| compound | space group | case | functional | remark | result | lab value |
|---|---|---|---|---|---|---|
| Ca2PbCl6 | P-31m, #162 | P-31m configuration, 33% heteroatomic pairs | PET-OMAD-S+D3(BJ) (machine-learned potential) | - | cell volume per atom 26.8 Å³/atom | - |
| MoRuIrO6 | P3m1 | -2.4% biaxial strain in the (0001) plane | PET-OMat-S (machine-learned potential) | - | elastic strain energy 14.79 meV atom⁻¹; mean biaxial stress (tension positive) -9.639 GPa | - |
| LaClAt2 | R3m, #160 | - | rev-vdW-DF2 | - | reciprocal of the direction-averaged inverse hole effective mass 0.481 m0 | - |
| Lu3SiN | Cmcm, #63 | - | MACE-MPA-0 (machine-learned potential) | - | formation enthalpy -1.11 eV atom⁻¹ | - |
| Ag3P11 | Cm, #8 | - | PBEsol | - | conduction-band effective mass 0.46 m0 | - |
| α-niobium(IV) oxide | - | - | MACE-MPA-0 (machine-learned potential) | - | cell volume per atom 12.2 Å³/atom | volume = 11.71 Å³/atom (diffraction) |
| D022 tantalum trialuminide | - | - | PET-OMat-S (machine-learned potential) | without LO-TO splitting | highest phonon wavenumber at q = 0 (without LO–TO splitting) 349 cm⁻¹ | - |
| Ti2Ir6B | Fm-3m, #225 | - | r2SCAN | - | formation enthalpy -0.76 eV atom⁻¹ | - |
| C14H12O8S4 | P-1, #2 | [001] axis strained by +1%, remaining dimensions unchanged | HSE06+D3(BJ) | - | calculated E_gap 1.61 eV | - |
| La2AlGaO6 | R-3, #148 | - | r2SCAN | - | conduction-band effective mass 1.21 m0 | - |
| Pd3In2Sn3 | R-3m, #166 | - | PBEsol | - | formation enthalpy -0.19 eV atom⁻¹ | - |
| CoPb2 | C2/m, #12 | - | PBEsol | - | cell volume per atom 21.4 Å³/atom | - |
| CdAlF5 | Immm | on the lattice of CuAlF5 | PBEsol | - | median ħω of optical transitions 15.74 eV | - |
| Ta5VRhSb | Pmm2, #25 | - | r2SCAN | - | aggregate compressional wave velocity VP 4.723 km/s; transverse acoustic velocity vT in polycrystalline form 2.451 km/s; Debye characteristic temperature from elastic data 316.1 K | - |
| Li8ZrSnO8 | Amm2 | - | r2SCAN | doubtful | reciprocal of the direction-averaged inverse hole effective mass 5.689 m0 | - |
| GdPd2In3 | P6/mmm, #191 | - | PBEsol | - | density 9.457 g/cc; average distance from each atom to its closest neighbor 2.848 angstrom; lattice parameter along the a axis 5.734 angstrom; unit cell dimension c 4.407 angstrom; mean bond length between the In site and its 8 nearest neighbours 2.811 angstrom | - |